PdF3 (R-3c): calculated and measured properties

Lattice constant a
- calculated, r2SCAN meta-GGA: 5.044 Å
- calculated, DFT (PBEsol): 5.12 Å
- lab: 5.009 Å (PdF3 type)

Volume
- calculated, MACE-MPA-0 (machine-learned potential): 14.6 Å³/atom
- calculated, optB88-vdW: 12.76 Å³/atom
- calculated, PET-OMat-S (machine-learned potential): 13.76 Å³/atom
- calculated, rMS-RPBEl: 14.82 Å³/atom
- calculated, r2SCAN meta-GGA: 13.06 Å³/atom
- calculated, DFT (PBEsol): 13.34 Å³/atom
- calculated, BLYP: 14.06 Å³/atom
- lab: 12.78 Å³/atom (diffraction)

Lattice constant c
- calculated, DFT (PBEsol): 14.1 Å
- calculated, r2SCAN meta-GGA: 14.15 Å
- lab: 14.22 Å (DO12)